Zr5C3N2 [R-3m], (10-110) surface
functional: DFT (r2SCAN)
remark: on (1 0 −1 10), with the saddle 0.05 eV below the gas
dissociative adsorption barrier of gas-phase NH$_{3}$ (r2SCAN): 0.00 eV

tetragonal MgBeO$_{2}$ [I$\bar{4}$2d, tetragonal]
functional: DFT (r2SCAN)
density ρ: 3.00 g/cm³
atomization energy per atom: 5.62 eV atom⁻¹

monoclinic Ba$_{2}$Al(PO$_{4}$)$_{2}$(OH) [P2$_{1}$/m, monoclinic]
functional: DFT (r2SCAN)
density ρ: 4.58 g/cm³
formation energy ΔE$_{cp}$ relative to the most competing phases: -16 meV/atom
atomization energy per atom: 5.71 eV atom⁻¹

Sc8HfB12N2F [R3m]
functional: DFT-PBEsol
remark: the magnetic order is undecided
net magnetic moment μ: 0.0 μ_B/atom

monoclinic Zr$_{7}$Ni$_{8}$RuAs$_{8}$ [Pm, monoclinic]
functional: DFT (r2SCAN)
density ρ: 8.30 g/cm³
atomization energy per atom: 5.27 eV atom⁻¹
DOS(E$_{F}$): 0.55 per eV per atom

PbAl2O4 [Ama2]
functional: DD-r²SCANH with spin-orbit coupling
calculated E$_{gap}$: 5.8 eV

alpha-quartz GeO2 [P3121]
functional: DFT (r2SCAN)
calculated E$_{gap}$: 4.1 eV
measured: band gap 6.6 eV (hexagonal, quartz type)

cubic TaO(310) [Pm$\bar{3}$m, cubic]
functional: DFT-PBEsol
work function Φ: 3.6 eV

trigonal La$_{3}$CO$_{2}$ [P$\bar{3}$m1, trigonal]
functional: DFT (r2SCAN)
density ρ: 6.83 g/cm³
formation energy ΔE$_{cp}$ relative to the most competing phases: 37 meV/atom
atomization energy per atom: 6.31 eV atom⁻¹
DOS(E$_{F}$): 0.24 per eV per atom

triclinic Cu$_{2}$Au$_{13}$ [P$\bar{1}$, triclinic], neutral Cu vacancy defect
functional: DFT (r2SCAN)
total magnetic moment change ΔM upon vacancy formation: 0.00 μB

tetragonal KNa$_{2}$Ba$_{4}$AgTe$_{4}$F$_{4}$ [P$\bar{4}$2m, tetragonal]
functional: r²SCAN+rVV10
atomic volume: 27 Å^3/atom

TaPt7 [P4/mmm]
functional: DFT (r2SCAN)
shear modulus G: 95 GPa
tensile modulus: 255 GPa

α-quartz-type GaAsO$_{4}$ [P3$_{1}$21, trigonal]
functional: G0W0 from r²SCAN
calculated G₀W₀ gap: 6.64 eV

orthorhombic TaO(AsO$_{4}$) [Pnma, orthorhombic]
functional: DD-r²SCANH with spin-orbit coupling
calculated E$_{gap}$: 6.1 eV

Mg4BeGa4 [C2/m], (20-1) surface
functional: DFT (r2SCAN)
work function Φ: 3.6 eV

monoclinic SbTeSe(31$\bar{3}$) [C2/m, monoclinic]
functional: r²SCAN+rVV10
surface energy: 0.3 J/m^2

monoclinic Mn$_{5}$Sc$_{3}$Ti$_{4}$O$_{16}$ [P2/m, monoclinic]
functional: DFT (r2SCAN)
remark: the magnetic order is undecided
net magnetic moment μ: 0.1 μ_B/atom

orthorhombic MnNi$_{2}$Pt$_{3}$ [Pmmm, orthorhombic]
functional: DFT (r2SCAN)
atomic volume: 14 Å^3/atom

trigonal Ba$_{2}$MgH$_{6}$ [P$\bar{3}$m1, trigonal]
functional: r²SCAN+rVV10
compression modulus: 38 GPa

trigonal NaLiSc$_{2}$Te$_{4}$ [P3m1, trigonal]
functional: r²SCAN+rVV10
atomic volume: 27 Å^3/atom

K5InMo4O16 [C2/c], neutral O vacancy
functional: DFT (r2SCAN)
total magnetic moment change ΔM upon vacancy formation: 0.00 μB

wurtzite BN
functional: hybrid DFT (HSE06)
calculated E$_{gap}$: 6.5 eV
measured: BN (hexagonal, P63/mmc): band gap 5.97 eV (bulk)

monoclinic Cs$_{3}$Ba$_{2}$TaO$_{6}$ [C2/m, monoclinic]
functional: r²SCAN+rVV10
ΔE$_{f}$: -2.6 eV atom⁻¹

cubic Be$_{3}$N$_{2}$ [Pn$\bar{3}$m, cubic]
functional: DFT (r2SCAN)
atomic volume: 7 Å^3/atom
measured: Be3N2 (Ia-3): volume 6.75 Å³/atom (diffraction)